{"compound": "Ca₂AgSn", "space_group": "Amm2", "method": "PET-OMAD-S (machine-learned potential)", "volume [A^3/atom]": 27.0}
{"compound": "InGa5P3As3", "space_group": "P3m1", "system": "at 4.5 GPa", "method": "GFN1-xTB (tight binding)", "volume [A^3/atom]": 22.0}
{"compound": "alpha-BeBr₂", "experiment": "volume = 26.77 Å³/atom (diffraction)", "method": "PET-MAD-S 1.6+D3(BJ) (machine-learned potential)", "volume [A^3/atom]": 26.6}
{"compound": "Cu₂NiAg", "space_group": "F4̄3m", "system": "under 10 GPa pressure", "method": "SevenNet-0 (machine-learned potential)", "volume [A^3/atom]": 12.3}
{"compound": "GeC", "space_group": "P-6m2", "method": "GFN1-xTB (tight binding)", "volume [A^3/atom]": 11.3}
{"compound": "Ti₂NiCu", "space_group": "P2₁/m", "system": "under uniaxial strain of +1.5% in the [001] direction", "method": "EAM (force field)", "volume [A^3/atom]": 14.6}
{"compound": "Zn₂HfSnO₆", "space_group": "R3", "system": "under 16 GPa pressure", "method": "GGA-PBEsol", "volume [A^3/atom]": 10.6}
{"compound": "ordered Ge₂.₅Si₀.₅N₄", "space_group": "Pm", "method": "PET-OMat-S (machine-learned potential)", "volume [A^3/atom]": 12.3}